MgSO4·4H2O (P21/c): calculated and measured properties

### Formation energy
| source | value | notes |
|---|---|---|
| r2SCAN+rVV10 | -1.455 eV/atom | calculated |
| measured | -2499 kJ/mol for MgH8SO8, or -1.439 eV/atom | formation enthalpy, powder, 298.15 K, solution calorimetry in water |

### Density
| source | value | notes |
|---|---|---|
| r2SCAN+rVV10 | 2.1 g/cm³ | calculated |
| measured | 2.0071 g/cm³ | leonhardtite, 298 K, X-ray diffraction |

### Volume
| source | value | notes |
|---|---|---|
| r2SCAN+rVV10 | 8.46 Å³/atom | calculated |
| measured | 8.84 Å³/atom | diffraction |